According to r2SCAN, CoGa [P2_1] has an E_form of -0.10 eV atom⁻¹. Experimentally, CoGa (B2, Pm-3m) has a formation enthalpy of -71 kJ/mol. According to r2SCAN, a Ta2NbC2(10-1) slab [C2/c] has a surface energy σ of 2.28 J/m2. At the HSE06 level, ferroelectric LiTaO3 (temperature: 300) shows a phonon thermal conductivity in the direction of highest conductivity at 300 K from HSE06 Boltzmann transport calculations of 7.28 W/(m K), an isotropic average of κ_l at 300 K in the absence of isotopic disorder (HSE06 Boltzmann transport calculation) of 5.98 W/(m K), a four-phonon scattering fraction for heat-carrying phonons at 300 K (BTE, HSE06) of 7.5 %, a thermal-conductivity-weighted median phonon mean free path at 300 K from HSE06 BTE calculations of 17.3 nm, a lattice thermal conductivity κ_a at 300 K (Boltzmann transport, HSE06 hybrid functional) of 5.31 W/(m K) and a κ_lat along the b axis at 300 K from the phonon Boltzmann equation in HSE06 of 5.31 W/(m K). When it is measured, the thermal conductivity is 4.2 W/(m K) (single crystal). At the r2SCAN level, chalcopyrite MgGeAs2 shows a LTC in the direction of easiest heat flow at 300 K from the phonon Boltzmann equation at the r2SCAN level of 17.16 W/(m K) and a r2SCAN gain in phonon thermal conductivity at 300 K with all elements monoisotopic of 2.3 %. According to Boltzmann equation in r2SCAN, with Zn's mass set to 200.6, Cu2ZnSiSeS3 [Cm] (temperature: 300, mass of: Zn, mass: 200.6) has a wave-like tunneling fraction of the lattice thermal conductivity at 300 K from the Boltzmann transport equation in r2SCAN with the mass of one element altered of 1.67 %, a four-phonon scattering fraction for heat-carrying modes at 300 K from the Boltzmann transport equation with r2SCAN and an altered atomic mass for one element of 11.5 %, a κ-weighted median phonon MFP at 300 K with mass substitution on one element (Boltzmann transport, r2SCAN meta-GGA) of 217.7 nm, a κ_L along a at 300 K (BTE, r2SCAN, one element's mass modified) of 6.28 W/(m K), a r2SCAN lattice thermal conductivity κ_lat in the b direction at 300 K from the Boltzmann transport equation with one element's mass altered of 5.88 W/(m K) and a phonon thermal conductivity in the c direction at 300 K from the BTE with r2SCAN force constants and one element assigned a different mass of 5.19 W/(m K). At the r2SCAN level, Mg3IrO6 [R-3] shows a shear modulus of 70 GPa and a Young's modulus of 180 GPa. At the r2SCAN+rVV10 level, Cd3Zn2TeSe4 [C2] shows a bulk modulus of 56 GPa. At the Boltzmann equation in r2SCAN+rVV10, with Cd's mass set to 64.4 level, CdZnSn2As4 [I-4] (temperature: 300, mass of: Cd, mass: 64.4) shows an average lattice thermal conductivity at 300 K (BTE, r2SCAN) with the atomic mass of one element changed of 12.67 W/(m K), a maximum directional κ_L at 300 K from the r2SCAN phonon Boltzmann transport equation with one element's mass modified of 12.94 W/(m K), a smallest principal component of the lattice thermal conductivity tensor at 300 K from the Boltzmann transport equation with r²SCAN and a modified mass for one element of 12.53 W/(m K), a ratio of maximum to minimum directional lattice thermal conductivity at 300 K from the Boltzmann transport equation with r2SCAN and an altered atomic mass for one element of 1.03, a κ_lat (avg., isotopically pure, 300 K, r2SCAN-BTE, mass of one element modified) of 12.88 W/(m K) and a mean phonon Γ/ω at 300 K (r2SCAN BTE, atomic mass of one species altered) of 1.34 %. At the r2SCAN, with independent particles level, MnP-type RuP shows a film k at 365 nm of 2.28 and a thin-film refractive index (n) at λ = 365 nm of 3.33. According to r2SCAN, from the optical spectrum, Ba2PdGa [R3m] has a plasma frequency of the conduction electrons of 3.07 eV. At the HSE06 level, SrGaH5 [Pnma] shows a calculated E_gap of 4.60 eV. According to r2SCAN, full-Heusler Co2FeAl has an E_form of -0.40 eV atom⁻¹. When Co2FeAl (alloy, Pm-3m) is measured, the formation enthalpy is -90 kJ/mol (298 K, high-temperature direct synthesis calorimetry). According to r2SCAN, HfZr [P-6m2] has a density of 9.78 g cm⁻³, an energy above the convex hull of competing phases of 31 meV per atom and a DOS(E_F) of 0.68 per eV per atom. At the r2SCAN level, TaNbCu2Al2 [Amm2] shows a shear modulus of 107 GPa and a Young's modulus of 267 GPa. At the r2SCAN level, a MoCr3(221) slab [Cmcm] shows a surface energy σ of 2.71 J/m2. At the HSE06, on the structure from r2SCAN+rVV10 level, Cu4HfTe4 [P-43m] shows an ε_∞ (HSE06) of 8.31. At the r2SCAN+rVV10 level, a HfZn3(10-10) slab [P6_3/mmc] shows a work function φ of 4.44 eV. At the r2SCAN level, the (310) surface of Al2SeS2 [I41md] shows a surface energy σ of 0.52 J/m2. At the r2SCAN+rVV10 level, Li3F2 [R-3m] shows a shear modulus of 22 GPa and a Young's modulus of 56 GPa. At the r2SCAN+U level, Hf2MoO6 [P-1] shows a mean atomic volume of 11.2 Å³/atom. According to r2SCAN, Ti3O5 [C2/m] (wavelength: 633, thickness: 10) has a flat-surface solar absorptance of 64 %, a T_vis (daylight, 10 nm thick film) of 72 %, a width of the photon-energy interval showing hyperbolic behaviour of 0.31 eV and a reflectance difference between polarizations at 633 nm of 41 points. At the r2SCAN, harmonic level, B2 NiSi [Pm-3m] shows a lowest zone-center optical phonon frequency from r2SCAN (imaginary modes shown as negative) of 241 cm^-1, a max. phonon frequency at q = 0 (r2SCAN, without NAC) of 241 cm^-1, a minimum r2SCAN phonon frequency at cell-doubling zone-boundary points (negative if imaginary) of 54 cm^-1, a max. imag. phonon freq. (r2SCAN, listed as negative, 0 if none) of 0 cm^-1, a max. phonon freq. (r2SCAN) of 376 cm^-1 and a r2SCAN phonon frequency averaged over all modes of 208 cm^-1. In the lab, NiSi (Pnma) shows a highest zone-centre phonon of 398 cm⁻¹ (film, Raman scattering at room temperature). According to evGW0 from r2SCAN, CaMgZnAs2 [P3m1] has a lowest direct quasiparticle bandgap at the evGW₀ level of 1.86 eV. At the r2SCAN level, PbIn2O5 [Pnma] shows a magnetic moment per atom of 0.00 μB/atom.